At the r2SCAN+D3(BJ) level, 2H-SSeW (+1% equibiaxial strain in (0001)) (remark: without LO-TO splitting) shows an ω<sub>max</sub>(Γ) of 419 cm^-1. Experimentally, SSeW (Janus 2H-type monolayer, P3m1) has a highest zone-centre phonon of 423 cm⁻¹ (monolayer, 10 K, Raman).